PBEsol gives PdSn₂ (No. 58) a volume of 22.1 Å³ per atom. Experiment gives PdSn2 (I41/acd) a volume of 21.37 Å³/atom (diffraction).
r²SCAN-L predicts that ordered W₀.₅Mo₀.₅O₂ (No. 65) has a volume of 11.1 Å³ per atom.
PET-OMAD-S (machine-learned potential) gives B1 columbium carbide (+1% biaxial strain in the (110) plane) a volume of 11.2 Å³ per atom. As measured, unstrained NbC (Fm-3m) has a volume of 11.16 Å³/atom (diffraction).
HSE06 gives CdO (I4/m) (+3.6% uniaxial strain along [100]) a volume of 19.4 Å³ per atom. Measurements on unstrained CdO (Fm-3m) find a volume of 12.94 Å³/atom (diffraction).
BEEF-vdW gives LaFAt2 (R3m) a volume of 36.1 Å³ per atom.
r2SCAN gives ordered ZnS₀.₅Se₀.₅ (No. 115) (+2.4% biaxial strain in the (001) plane) a volume of 21.5 Å³ per atom.
LDA predicts that RbScTe₂ (No. 194) (-0.8% biaxial strain in the (0001) plane) has a volume of 31.0 Å³ per atom.
PBEsol gives Ce2Co2Si5Ge (Amm2) a volume of 15.9 Å³ per atom.
PBEsol gives YTiZr (No. 156) a volume of 22.6 Å³ per atom.
SCAN predicts that Ca₂PdCuP₂ (No. 187) has a volume of 19.0 Å³ per atom.
SG4 gives ordered In₀.₂₅Al₀.₇₅P₀.₅Sb₀.₅ (No. 5) a volume of 25.4 Å³ per atom.
PBEsol predicts that AgCuGa₂O₄ (No. 187) (at 4.5 GPa) has a volume of 11.1 Å³ per atom.
PBEsol predicts that WMoPtAl₉ (No. 149) has a volume of 15.0 Å³ per atom.
PET-OMat-S (machine-learned potential) predicts that In₃AlNSb₃ (No. 8) has a volume of 25.9 Å³ per atom.
LDA gives distrontium germanide (Sr₂Ge) (No. 225) (-1% uniaxial strain along [111]) a volume of 34.7 Å³ per atom. Experimentally, unstrained Sr2Ge (Pnma) has a volume of 33.67 Å³/atom (diffraction).
r2SCAN gives Rb₂KTlI₄ (No. 10) (-1.2% uniaxial strain along [100]) a volume of 47.2 Å³ per atom.
r2SCAN gives CsRbNa2S2 (P4mm) a volume of 29.1 Å³ per atom.
r2SCAN gives SrZn₃Al (No. 107) a volume of 20.5 Å³ per atom.
r²SCAN+rVV10 predicts that ordered Mg₀.₅Zn₀.₅S (No. 160) has a volume of 20.9 Å³ per atom.
TM predicts that B₄P₂AsSb (No. 115) (-1.5% uniaxial strain along [001]) has a volume of 13.3 Å³ per atom.
PET-OMat-S (machine-learned potential) predicts that PtZn₂Cu (No. 65) has a volume of 14.0 Å³ per atom.
r2SCAN predicts that LuCuSn (No. 186) has a volume of 20.4 Å³ per atom.
optPBE-vdW predicts that ordered SnWS₁.₅Se₂.₅ (No. 6) has a volume of 24.0 Å³ per atom.
SevenNet-0 (machine-learned potential) gives Na2SrO2 (P-3m1) a volume of 15.7 Å³ per atom.